AgCdPt2 in #139
functional: r2SCAN
calculated density: 15.32 g/cm3
decomposition energy (negative if stable): 27 meV/atom
E_coh: 4.03 eV/atom
DOS at the Fermi level: 0.33 per eV per atom

Pb3MoO6 in Pnma, (101) surface
functional: r2SCAN
γ_surf: 0.31 J/m2

Bi2Rh in #225
functional: r2SCAN+D3
E_f: -0.14 eV/atom

CdSb2Te3Zn3(011) surface in #17
functional: r2SCAN+rVV10
remark: may be polar
γ_surf: 0.47 J/m2

Os5ScZr4(10-10) surface in #166
functional: r2SCAN
γ_surf: 2.83 J/m2

Ba3Nb6O26Si4 in #189
functional: r2SCAN
atomic volume: 14.0 Å³ per atom
observed: volume = 14.04 Å³/atom (diffraction)

Al2N3OP in #11
functional: DD-r2SCANH
difference between the lowest direct and fundamental band gaps (E_dir − E_g) in DD-r2SCANH: 0.04 eV

Be11Cd3Te14 in #115
functional: r2SCAN+rVV10
calculated density: 5.30 g/cm3
decomposition energy (negative if stable): 35 meV/atom
E_coh: 3.35 eV/atom

Cl5SmTl2 in #62
functional: r2SCAN+rVV10
shear elastic modulus: 12 GPa
Young's modulus: 32 GPa

H4N4ReV(100) surface in #51
functional: r2SCAN+rVV10
γ_surf: 0.23 J/m2

GeSb2Te4 in #12
functional: r2SCAN+rVV10
E_f: -0.11 eV/atom
observed: GeSb2Te4 (phase not stated): formation enthalpy = -92 kJ/mol

AsSSc in #156
functional: PBEsol
decomposition energy (negative if stable): 82 meV/atom
DOS at the Fermi level: 0.27 per eV per atom

Zr3Zn in Pm-3n
functional: r2SCAN
net magnetic moment μ: 0.00 μB/atom

CaCoIn4 in #51
functional: r2SCAN
atomic volume: 22.2 Å³ per atom

A15 SiW3
functional: G0W0@r2SCAN
excited-electron lifetime at 2 eV from one-shot GW: 13.8 fs
inelastic mean free path (IMFP) of 2 eV electrons from G₀W₀: 5.6 nm
inelastic mean free path (IMFP) of 5 eV electrons from G₀W₀: 1.2 nm
G0W0 quasiparticle lifetime of holes 2 eV below the Fermi level: 17.7 fs
G0W0 hole inelastic mean free path at 2 eV: 5.5 nm

ScGeTaN4 in P4122
functional: a learned potential, harmonic, on a structure that the potential relaxed and DFT didn't
MLIP-predicted lowest ω_opt(Γ) (< 0 if imaginary): -96 cm-1
highest Γ-point phonon frequency without LO-TO splitting (machine-learning potential): 820 cm-1
lowest phonon frequency at cell-doubling wavevectors from a machine-learning potential (negative if imaginary): -38 cm-1
imaginary soft-mode frequency from an ML potential (most negative value, 0 if none): -96 cm-1
phonon ω_max (MLIP): 820 cm-1

Rb9In4As7 in P-1
functional: r2SCAN+rVV10
compression modulus: 20 GPa

AsLi6Pd5(10-11) surface in #189
functional: r2SCAN
WF: 3.28 eV

TiPd3Pt4 in I4/mmm, (112) surface
functional: r2SCAN
γ_surf: 1.93 J/m2

Co2Ga4Mn in #123
functional: r2SCAN, for the best-conducting or the mean polarisation
remark: above a zero of ε1 at 0.32 eV that is too damped to count
lowest plasmon excitation energy (polarization-averaged or polarized along the best-conducting direction): 16.31 eV

AcBi2 in #12
functional: r2SCAN+rVV10
net magnetic moment μ: 0.00 μB/atom

Cl2O2S in #43
functional: HSE06
theoretical direct band gap: 5.24 eV

BiMnSbO6 in P312
functional: r2SCAN+rVV10
atomic volume: 12.5 Å³ per atom

Cu6Ga6Mg(031) surface in #71
functional: r2SCAN
γ_surf: 1.07 J/m2